Simulation summary

crystal  space group  system  theory  remark  result  experiment
FeSi-type ruthenium monosilicide  P2_13  -  r²SCAN  -  theoretical minimum direct band gap 0.40 eV  band gap 0.26 eV (electrical transport)
LaCu3FeHfTi2O12  P-1  -  r2SCAN+U  -  max. atomic moment 3.98 μB; volume magnetization μ_0M 0.11 T; E(lowest non-FM order) − E(FM) -22 meV per magnetic atom  -
Ba2InHO3  P4/nmm  -  HSE06  -  ΔE_f -1.90 eV per atom  -
MnSe (manganese selenide)  P6_3/mmc  (10-13) slab  r²SCAN  perhaps lowered by a distortion  surface energy 0.57 J m⁻²  -
Pb4Sn2SbAsO13  C2  temperature: 300  r²SCAN  -  lattice contribution to the c-axis thermal conductivity at room temperature from Boltzmann transport theory at the r2SCAN level 1.41 W/m-K  -
TiReC2  P63/mmc  (10-12) surface  r²SCAN  -  surface energy 1.88 J m⁻²  -
Ge3SiS8  Cc  -  a fit to the RPA's screening (on r2SCAN's bands)  -  screening parameter 1.22 Å⁻¹  -
Y2Sc2Te3Se2S2  P-1  temperature: 600, bands: hse06, carriers: holes, doping: 19  strained cells' levels (r2SCAN, without spin-orbit coupling)  -  hole deformation potential Ξ_h 6.6 eV  -
Cu3Pd2PtO6  Pmmm  temperature: 300  Boltzmann equation in PET-OMat, on a structure that the potential relaxed and DFT didn't  -  off-diagonal fraction κ_OD/κ_L at room temperature (phonon Boltzmann transport, MLFF) 1.03 %; 4-phonon scattering normalised by total scattering for heat-transporting modes at room temperature (phonon Boltzmann equation, MLFF) 6.8 %; Λ at κ_cum/κ_L = 0.5 (MLP-based phonon BTE, 300 K) 71.3 nm; a-axis lattice thermal conductivity at room temperature (BTE, machine-learned potential) 24.12 W/m-K; lattice thermal conductivity along the b axis at room temperature from the Boltzmann transport equation with a machine-learning potential 35.58 W/m-K; MLIP-based BTE lattice thermal conductivity along c at room temperature 22.05 W/m-K  -
Ca2MgTe3  R-3m  -  r2SCAN+rVV10  -  G 27 GPa; Young's modulus E 67 GPa  -
GeSbTe3  R3m  -  r2SCAN+D4  -  ρ_calc 6.32 g/cc; energy relative to the most stable decomposition products 51 meV per atom; DOS at the Fermi level 0.51 per eV per atom  -
BaLu2MnO5 (010)  Pnma  -  r2SCAN+U  -  surface energy 1.20 J m⁻²  -
Ti4SiN2  Cmcm  -  r2SCAN with the coupling to phonons  -  Sommerfeld coefficient γ (r2SCAN, SOC-corrected where applicable) 11.55 mJ/(mol K²)  -
Al2B  P-3m1  spin-orbit: if heavy  linear response in r2SCAN  -  r2SCAN electron-phonon coupling constant λ including any spin-orbit correction 0.47  -
Ni2TiO4 (nickel orthotitanate)  Fd-3m  -  r2SCAN+U  -  net magnetization 0.57 μB per atom  -
TaVO5  P2_1/c  -  r2SCAN+U, of the electrons alone, at long wavelengths  -  refractive index 2.107; Δn 0.045  -
CsRh5S8  C2/m  temperature: 600, bands: hse06, carriers: holes, doping: 19  r2SCAN's bands fitted to HSE06's (with spin-orbit coupling)  -  E_g of the adopted band structure in HSE06 with spin-orbit interaction 1.38 eV  -
luzonite-type InGa3P4  -  -  r²SCAN  -  G 50 GPa; Young's modulus E 124 GPa  -
Fe2W3O8  Cc  -  r2SCAN+U  -  bulk elastic modulus 189 GPa  -
MgTi3N4  Pm-3m  -  r²SCAN  -  ΔE_f -1.76 eV per atom  -
CaInSn (0001)  P6_3/mmc  -  PBEsol  -  vacuum work function 2.31 eV  -
Bi3NbO7  P-1  -  DD-r2SCANH with spin-orbit coupling  -  theoretical VBM–CBM gap 3.70 eV  -
stannite Cu2CdSiTe4  I-42m  temperature: 600, bands: hse06, carriers: electrons, doping: 19  r2SCAN's bands fitted to HSE06's (with spin-orbit coupling)  -  E_g of the adopted band structure in HSE06 with spin-orbit interaction 1.13 eV  -
NbV3O8  Cm  -  r2SCAN+U  -  atomic volume 12.2 Å3/atom  -
Sc3Al5O12  Ia-3d  -  r²SCAN  -  fractional four-phonon contribution to the inverse lifetime of heat-carrying phonons at room temperature from Boltzmann transport theory at the r2SCAN level 5.0 %  -
RuB  P-6m2  (10-10) surface  r²SCAN  -  surface energy 2.75 J m⁻²  -
Gd2Y2O4TeF2  I4/mmm  gap: HSE06, wavelength: 193, period: 100, width: 30, height: 150  r2SCAN with the gap of HSE06, with independent particles  -  thin-film refractive index (n) at λ = 193 nm 2.29; thin-film extinction coefficient (k) at λ = 193 nm 1.27  -
NiTh2Te6  Pm  -  r²SCAN  -  ρ_calc 7.65 g/cc; energy relative to the most stable decomposition products 71 meV per atom; crystal binding energy relative to isolated atoms 4.32 eV per atom; DOS at the Fermi level 0.24 per eV per atom  -
PbSeO3 (lead selenite)  P4_1  -  r²SCAN  -  ρ_calc 6.86 g/cc; energy relative to the most stable decomposition products 17 meV per atom; crystal binding energy relative to isolated atoms 3.87 eV per atom  PbSeO3 (molybdomenite, monoclinic, P21/m): density 7.12 g/cm³ (X-ray density)
Na2Al2GeSb  P4mm  -  vdW-DF3-opt2  -  atomic volume 23.9 Å3/atom  -
WMoSe4  P-6m2  -  DD-RSH-CAM with spin-orbit coupling  -  theoretical VBM–CBM gap 1.20 eV  Mo0.5W0.5Se2 (monolayer, P63/mmc): optical gap 1.57 eV (monolayer, 300 K, photoluminescence)
ZnGa2GeAs4  I-42m  carriers: electrons  a model fitted to full electron-phonon transport (PBEsol, on bands fitted to HSE06's)  -  optimal orientation-averaged n-type S²σ from a model fitted to full e-ph matrix elements 35 μW/(cm K²)  -